DFT results

According to r²SCAN, MoRu₂Ni (space group P-6m2) has an atomic volume of 13.4 Å³ per atom.
At the PBEsol level, NbCoRuSi2 (space group I-4m2) shows an atomic volume of 13.6 Å³ per atom.
At the mBEEF level, Ga2Al3P3Bi2 (space group Imm2) shows an atomic volume of 24.4 Å³ per atom.
According to HSE06, Si₄GeSn₃ (space group Pmm2) (2 GPa) has an atomic volume of 24.7 Å³ per atom.
At the MS1 level, BaZrSe₂ (space group P6₃/mmc) shows an atomic volume of 26.4 Å³ per atom.
At the PBEsol level, InGeGaTe₃ (space group I4mm) (biaxially strained by -1% in the (100) plane) shows an atomic volume of 26.6 Å³ per atom.
At the PBEsol level, Sc₂Co₃Pt (space group R-3m) shows an atomic volume of 14.1 Å³ per atom.
At the MACE-MPA-0 (machine-learned potential) level, MoNbAl₆ (space group Cmmm) shows an atomic volume of 15.1 Å³ per atom.
At the r²SCAN level, nisbite (nickel diantimonide) shows an atomic volume of 21.1 Å³ per atom. In the lab, NiSb2 (Pnnm) shows a volume of 19.00 Å³/atom (diffraction).
At the LDA level, Tl₃H₂Cl (space group Immm) (1.5 GPa) shows an atomic volume of 19.3 Å³ per atom.
According to PET-OMat-S (machine-learned potential), SrH₂PbO₂BrCl (space group Cm) (uniaxially strained by +3% along [100]) has an atomic volume of 19.9 Å³ per atom.
At the r²SCAN level, Ba₃SrZn₂S₆ (space group Cm) shows an atomic volume of 26.9 Å³ per atom.
At the r²SCAN level, Mg₂Zn₃O₅ (space group R3m) shows an atomic volume of 11.8 Å³ per atom.
According to r²SCAN, CoNiSi₂ (space group P4mm) has an atomic volume of 11.1 Å³ per atom.
At the PET-OMat-S (machine-learned potential) level, Pb₃STeSe (space group C2/m) shows an atomic volume of 30.7 Å³ per atom.
At the MS0 level, TaVWRu (space group P4mm) shows an atomic volume of 14.9 Å³ per atom.
According to EAM (force field), ZrAu₃ (space group P6₃/mmc) has an atomic volume of 19.2 Å³ per atom.
According to PBEsol, Pd₅In (space group P4/mmm) has an atomic volume of 15.4 Å³ per atom.
According to LDA, w-BN (space group P63mc) has an atomic volume of 5.8 Å³ per atom. Experiment gives BN (F-43m) a volume of 5.91 Å³/atom (diffraction).
According to SCAN, LiY₂AuO₂Te₂ (space group P-4m2) (uniaxially strained by +1.6% along [100]) has an atomic volume of 19.6 Å³ per atom.
At the HSE06 level, Mg₂Hf₄CN (space group P-3m1) shows an atomic volume of 17.8 Å³ per atom.
At the WC level, Sc₂SbTe (space group P4/mmm) shows an atomic volume of 24.6 Å³ per atom.
According to PET-OMat-S (machine-learned potential), scandium oxyfluoride (space group F-43m) has an atomic volume of 11.0 Å³ per atom. Measurements on ScOF (P21/c) find a volume of 11.46 Å³/atom (diffraction).
At the MACE-MPA-0 (machine-learned potential) level, Ti₄AuAsN₂ (space group P-6m2) shows an atomic volume of 13.3 Å³ per atom.
At the PET-OMat-S (machine-learned potential) level, Li₂InGaTe₄ (space group I-4) shows an atomic volume of 32.5 Å³ per atom.
According to r²SCAN, Li₂TlI₃ (space group P-4m2) has an atomic volume of 34.7 Å³ per atom.
At the r²SCAN level, Fe₄RuIrAl₆ (space group I4/mmm) (remark: doubtful) shows an atomic volume of 12.7 Å³ per atom.
According to r²SCAN, MgScTi₂N (space group P4/mmm) has an atomic volume of 15.7 Å³ per atom.
At the LDA level, Al2In2PAsSb2 (space group Fmm2) shows an atomic volume of 27.0 Å³ per atom.
At the HISS+SOC level, AgZnInS₃ (space group Cm) shows an atomic volume of 22.7 Å³ per atom.
At the PBEsol level, MgHg₄S₃Te₂ (space group I-4m2) shows an atomic volume of 28.5 Å³ per atom.
According to PBEsol, SrZrPd₂ (space group P4/mmm) (biaxially strained by -1.5% in the (001) plane) (remark: doubtful: the k-mesh, or the interpolation on it, may be too coarse) has an atomic volume of 21.1 Å³ per atom.